Calculated properties

Crystal & Space group & Case & Theory & Volume [Å³/atom] & observed \\
\hline
CeRhIn & P$\bar{6}$2m & +0.75% (0001) biaxial strain & PET-OMat-S (machine-learned potential) & 22 & - \\
Cd5SSeTe3 & R3m & +4.5% biaxial strain in the (0001) plane & Stillinger-Weber (force field) & 33 & - \\
ordered Zr$_{0.5}$Ti$_{0.5}$Pd & P4/mmm & - & MS-PBEl & 17 & - \\
CaRhInSn & Cmc2$_1$ & at 2 GPa & r2SCAN meta-GGA & 22 & - \\
Fe$_3$Ir$_5$CoNi & Pm & - & DFT (PBEsol) & 12 & - \\
Mg3MnO4 & Pmmm & +0.8% biaxial strain in the (010) plane & DFT-LDA & 9 & - \\
InAl$_4$N$_2$As$_3$ & R3m & - & r2SCAN meta-GGA & 18 & - \\
Sc$_4$CoCu$_3$ & P4/mmm & - & r2SCAN meta-GGA & 17 & - \\
Sc$_5$AgS$_8$ & F$\bar{4}$3m & +1% (111) biaxial strain & HSE06 hybrid DFT & 22 & - \\
Mg$_2$ZnCdO$_4$ & P1 & Cm site ordering & r2SCAN meta-GGA & 10 & - \\
Cs$_2$Lu$_2$Bi$_2$S & I4/mmm & +0.8% [100] uniaxial strain & PET-OMat-S (machine-learned potential) & 39 & - \\
cadmium pyroniobate (Cd$_2$Nb$_2$O$_7$) & C2/m & - & r2SCAN meta-GGA & 15 & Cd2Nb2O7 (Fd-3m): volume = 12.67 Å³/atom (diffraction) \\
Ta$_2$Se$_3$ & P2$_1$/m & +1% [100] uniaxial strain & PET-OMAD-S (machine-learned potential) & 19 & - \\
Co2Mo2Si3Ge & P4mm & - & r2SCAN meta-GGA & 12 & - \\
Cs$_2$Rh$_2$NiS$_4$ & Cmme & -1.6% (001) biaxial strain & r2SCAN meta-GGA & 25 & - \\
ordered Mg$_{0.5}$Zn$_{0.5}$O & P3m1 & +3% [11$\bar{2}$0] uniaxial strain & r2SCAN meta-GGA & 12 & - \\